Computed values

With PBE, we obtain for C15 TaV2 (Fd-3m) a formation energy per atom of -0.11 eV per atom. With r2SCAN, we obtain for CrF2 (#14) an a of 3.586 Å, a b of 4.655 Å, a c-axis length of 5.506 Å and a lattice parameter β of 121.65 deg. Experimentally, it has a = 3.513, b = 4.713, c = 5.565 Å (293 K, powder XRD, on the paper's own axes). With revPBE+D3, we obtain for wolframite-type InNbO4 an aggregate shear modulus of 61.0 GPa, a Young's modulus (isotropic average) of 163 GPa, a ν (polycrystalline) of 0.334, an elastic constant C11 of 241 GPa, an elastic constant C12 of 136 GPa and an elastic constant C13 of 138 GPa. With HSE06, we obtain for BeTe (#216) an a of 5.634 Å. When it is measured, a = 5.626 Å (sphalerite, 298 K). Calculations on MgZn2-type ScOs2 with MS2 yield a formation energy per atom of -0.34 eV per atom. With vdW-DF2, we obtain for 1T-SnS2 an elastic constant C33 of 24.3 GPa, an elastic constant C44 of 7.0 GPa and an elastic constant C66 of 34.6 GPa. In the lab, it shows a C33 of 39 GPa (2H (also labelled 1T), trigonal berndtite, single crystal, 295 K, rho*v_L^2 from time-domain Brillouin scattering velocity). With PBE0, we obtain for Li3BO3 (#14) a calculated min. direct gap of 7.98 eV. With rVV10, we obtain for PrNi5 (#191) a cell volume per atom of 14.5 A^3/atom. In experiments on it, the volume is 14.12 Å³/atom (diffraction). Calculations on brown phase BaNd2CuO5 with r²SCAN+D4 yield an a of 6.704 Å and a c-axis length of 5.811 Å. In experiments on BaNd2CuO5 (P4/mbm), a = 6.703, c = 5.819 Å. Calculations on δ-NaAsSe2 with BEEF-vdW yield an a of 5.978 Å, a b of 24.880 Å and a c-axis length of 12.177 Å. Measurements on NaAsSe2 (Pbca) find a = 5.83, b = 24.27, c = 11.82 Å (diffraction, on the paper's own axes). Calculations on A-type Ce2O3 with r²SCAN0 (remark: in its own antiferromagnetic order) yield a total magnetic moment per atom of 0.00 Bohr magnetons per atom. With HSE06, we obtain for Fe2Ge3 (#116) a calculated band gap Eg of 0.00 eV. Calculations on spinel MgCr2O4 with vdW-DF3-opt2 yield a site-resolved spin magnetic moment of Cr of 2.33 Bohr magnetons. Experimentally, it has an ordered moment of 2.63 μB (for Cr, 4.2 K). Calculations on USi3 (#221) with RPBE yield a cell volume per atom of 16.5 A^3/atom. Experiment gives it a volume of 16.44 Å³/atom (diffraction). Calculations on CsCl-type ZrIr with PBE yield a total magnetic moment per atom of 0.00 Bohr magnetons per atom. Calculations on PbFeO(BO3) (#62) with r²SCAN+rVV10 yield an elastic constant C33 of 136 GPa, an elastic constant C44 of 73.5 GPa and an elastic constant C66 of 44.0 GPa. Calculations on MnB4 (#14) with r²SCAN+rVV10 yield an aggregate shear modulus of 265 GPa, a Young's modulus (isotropic average) of 606 GPa, a ν (polycrystalline) of 0.143, an elastic constant C11 of 560 GPa, an elastic constant C12 of 84.0 GPa and an elastic constant C13 of 111 GPa. Calculations on K2Te (Fm-3m) (on the r2SCAN+rVV10 structure) with QSGW with the vertex yield a calculated min. direct gap of 4.38 eV. With RPBE, we obtain for K2CuGa3Se6 (C2/c) a formation energy per atom of -0.78 eV per atom. Calculations on Ba3NiTa2O9 (#164) with HSE06 yield a cell volume per atom of 13.5 A^3/atom. When it is measured, the volume is 13.53 Å³/atom (diffraction). With BLYP, we obtain for Bi2Mo2O9 (P21/c) a formation energy per atom of -1.85 eV per atom. With PBE0, we obtain for BiCuOSe (#129) a calculated min. direct gap of 1.89 eV. With vdW-DF-cx, we obtain for tetragonal scheelite BiVO4 (I41/a) a cell volume per atom of 12.7 A^3/atom. Experiment gives BiVO4 (Pbcn) a volume of 13.44 Å³/atom (diffraction). Calculations on MnPS3 (C2/m) with optB86b-vdW yield a cell volume per atom of 20.1 A^3/atom.